Computed values

[r2SCAN+D3] tetragonal barium carbide: formation energy = -0.1 eV per atom; vs experiment: formation enthalpy -0.26 eV/atom (298 K)
[BLYP] tetragonal KO2 (space group I4/mmm): spin moment of O = 0.33 μB
[r2SCAN+D4] MgCr2O4 (space group Cmcm): formation energy = -2.6 eV per atom; vs experiment: MgCr2O4 (Fd-3m): formation enthalpy -1782.7 kJ/mol (298 K)
[GGA-PBE] cubic boron arsenide (remark: without LO-TO splitting): highest zone-center phonon = 678 cm⁻¹; vs experiment: highest zone-centre phonon 698 cm⁻¹ (zinc blende, single crystal, 294 K, Raman spectroscopy)